Simulation summary

| Crystal | Space group | System | Functional | Remark | Result | experimental value |
|---|---|---|---|---|---|---|
| Y6AsSe5 | C2/m | neutral point defect V_Se (site 2 of 3), 36-atom cell, chemical potentials of the pure elements | MACE-MPA-0 (machine-learned potential) | - | E_f 3.88 eV | - |
| ScAu4 | I4/m | - | PBEsol | - | cell volume per atom 17.2 Å³/atom | - |
| Ba4Mg3 | Cmmm | Pb substituting for Mg, 1 in 12 | mBEEF | - | average DOS within approximately ±0.4 eV of the Fermi level 1.265 states/eV per atom | - |
| KRuO3(10-11) surface | R-3m | 4.5 Å thick | PBEsol | - | computed band gap 0.00 eV | - |
| In8AlGaP6Sb4 | C2 | - | r2SCAN | - | me* 0.05 m₀ | - |
| PbBrI | Pnma | (010) surface, 11.2 Å film | HSEsol | - | electron affinity χ 3.81 eV | - |
| Si5CGe4 | Cm | - | PET-MAD-S 1.6 (machine-learned potential) | - | ΘD (elastic) 490.3 K | - |
| TiNb3C3 | R3m | - | PBEsol | - | average DOS within approximately ±0.2 eV of the Fermi level 0.514 states/eV per atom | - |
| U2Ni2Sn(100) surface | P4/mbm | 6.7 Å thick | PBEsol | - | surface energy per unit area 1.85 J m-2 | - |
| ZrSnSe4 | Cmc21 | point defect Br_Se (site 4 of 4), substituted fraction x = 1/24 | optB86b-vdW | doubtful: it includes the strain energy of another functional's geometry | energy of substitution -0.69 eV | - |
| Mg14NiSn | P-6m2 | neutral point defect C_i, 32-atom cell, chemical potentials of the pure elements | PBEsol | doubtful: the cells may differ in a second way, such as a distortion that only some of them made, so their differences needn't come from the stated change | E_f 0.96 eV | - |
| Sr6Sn2O | P21/c | neutral point defect V_Sr (site 3 of 3), 36-atom host supercell | HSEsol | doubtful | computed occupied-unoccupied gap 0.142 eV; net μ_spin per cell 2 μB | - |
| Al2AsSb | Pm | - | HSE06 | - | computed maximum bandgap in the neighbourhood of the Fermi energy 1.315 eV; computed occupied-unoccupied gap 1.315 eV | - |
| Ti3Mo2Zn | P4/mmm | (101) surface, 9.0 Å film | AM05 | - | work function 2.88 eV | - |
| BaCaPb | Pnma | - | PET-OMat-S (machine-learned potential) | - | formation energy -0.59 eV per atom | - |
| Mg5Ni | P-62m | - | PBEsol+SOC | - | average DOS within approximately ±0.4 eV of the Fermi level 0.441 states/eV per atom | - |
| BaMg2FeH8(10-10) surface | P-3m1 | 3.9 Å thick | PET-OMat-S (machine-learned potential) | - | surface energy per unit area 0.43 J m-2 | - |
| IrIn5 | I4/mcm | neutral point defect B_i, 24-atom host supercell | SCAN | - | average DOS within approximately ±0.4 eV of the Fermi level 0.254 states/eV per atom | - |
| hexagonal WN | P-6m2 | point defect F_N, dopant: F, 25% | vdW-DF-cx | - | average DOS within approximately ±0.4 eV of the Fermi level 0.446 states/eV per atom | - |
| Y2RuNiGa4 | Amm2 | Ta substituting for Y (next to 10 Ga and 3 Ni), 1 in 8 | PBEsol | - | energy of substitution 1.82 eV | - |
| PtCoO2 | R-3m | Mo substituting for Co, 1 in 7 | r²SCAN+rVV10 | doubtful: it includes the strain energy of another functional's geometry | energy of substitution 0.54 eV | - |
| Hf3Zr2S2Se8 | Cm | - | MACE-MPA-0+D3(BJ) (machine-learned potential) | - | VRH shear modulus G 26.24 GPa; modulus of elasticity (Hill average) 63.07 GPa; Poisson's ratio from the Hill-averaged bulk and shear moduli 0.202 | - |
| GeF2 | P212121 | - | r²SCAN+rVV10 | - | unit cell dimension a 4.471 angstrom; lattice parameter b 5.108 angstrom; unit-cell parameter c 8.016 angstrom | a = 4.682, b = 5.158, c = 8.312 Å (diffraction, on the paper's own axes) |
| ScFe4P2(001) surface | P42/mnm | 8.8 Å thick | PBEsol | - | total magnetic moment per atom 0.77 μB per atom | - |